Simulation summary

compound, space group, functional, remark, top optical phonon [cm-1], measured
thulium phosphate (TmPO4), I4_1/amd, rev-vdW-DF2, without LO-TO splitting, 1035, "highest zone-centre phonon = 1061 cm⁻¹ (295 K, micro-Raman)"
spinel zinc thiochromite, Fd-3m, optB86b-vdW, without LO-TO splitting, 382, -
calcite-type FeBO3, R-3c, PBEsol, without LO-TO splitting, 1185, -
alpha-sodium thiophosphate, -, "PET-OMat, harmonic, on a structure that the potential relaxed and DFT didn't", without LO-TO splitting, 537, "highest zone-centre phonon = 570 cm⁻¹ (powder, 100 K, Raman)"
neodymium vanadate (NdVO4), I4_1/amd, r²SCAN+rVV10, without LO-TO splitting, 905, "highest zone-centre phonon = 871 cm⁻¹ (zircon, single crystal, 298 K, A1g, highest Raman-active mode)"
orthorhombic potassium thioantimonate, -, revPBE, without LO-TO splitting, 358, "highest zone-centre phonon = 390 cm⁻¹ (powder, Raman)"
perovskite potassium copper fluoride, I4/mcm, optB86b-vdW, without LO-TO splitting, 466, -
cuprous chromite (CuCrO2), R-3m, vdW-DF3-opt2, without LO-TO splitting, 672, "highest zone-centre phonon = 702.7 cm⁻¹ (3-layer polytype, powder, Raman)"
zinc-blende indium phosphide, -, r²SCANh, without LO-TO splitting, 300, "highest zone-centre phonon = 308.2 cm⁻¹ (zincblende, 4.2 K, quoted from earlier work)"
alpha-KHF2, I4/mcm, HSEsol, without LO-TO splitting, 1494, highest zone-centre phonon = 1450 cm⁻¹ (infrared absorption between 90 and 293 K)
sulvanite Cu3VS4, -, PBE, without LO-TO splitting, 436, -
rubidium chlorate (RbClO3), R3m, "r²SCAN, harmonic", without LO-TO splitting, 945, -
cubic copper nitride, -, optB88-vdW, without LO-TO splitting, 634, "Cu3N (cubic anti-ReO3, Pm-3m): highest zone-centre phonon = 629.1 cm⁻¹ (film, FTIR reflectivity and transmissivity)"
potassium triniobate (KNb3O8), Cmcm, revPBE+D3, without LO-TO splitting, 972, -
B1 lead selenide, -, revTPSS, without LO-TO splitting, 54, zone-centre TO phonon = 44 cm⁻¹ (300 K)
rock-salt cadmium oxide, -, r²SCANh, without LO-TO splitting, 267, "highest zone-centre phonon = 262 cm⁻¹ (rocksalt, infrared measurements)"
β-lead fluoride, -, PBE+D3, without LO-TO splitting, 245, "highest zone-centre phonon = 257 cm⁻¹ (300 K, Raman scattering)"
ZnWO4, P2/c, r²SCAN+D4, without LO-TO splitting, 906, highest zone-centre phonon = 906 cm⁻¹ (Raman spectroscopy)
pyrophanite (MnTiO3), R-3, optB86b-vdW, without LO-TO splitting, 630, "highest zone-centre phonon = 684 cm⁻¹ (ilmenite, ceramic, 300 K, Raman spectroscopy)"
zinc-blende HgSe, F-43m, vdW-DF2, without LO-TO splitting, 96, highest zone-centre phonon = 132 cm⁻¹ (far-infrared reflectivity)
inverse spinel NiFe2O4, Imma, PBE+D3, D3 may have made this false; without LO-TO splitting, 614, "NiFe2O4 (inverse spinel, Fd-3m): highest zone-centre phonon = 704 cm⁻¹ (single crystal, 300 K, polarized Raman spectroscopy)"
geikielite (MgTiO3), R-3, r²SCAN+rVV10, without LO-TO splitting, 721, "highest zone-centre phonon = 714 cm⁻¹ (powder, 293 K, Raman spectroscopy)"
CsCl-type cesium bromide, -, rev-vdW-DF2, without LO-TO splitting, 74, highest zone-centre phonon = 76.39 cm⁻¹ (measured phonon dispersion)
rock-salt lead telluride, -, r²SCAN+D4, without LO-TO splitting, 27, "highest zone-centre phonon = 25.81 cm⁻¹ (rocksalt, single crystal, 100 K, inelastic neutron scattering)"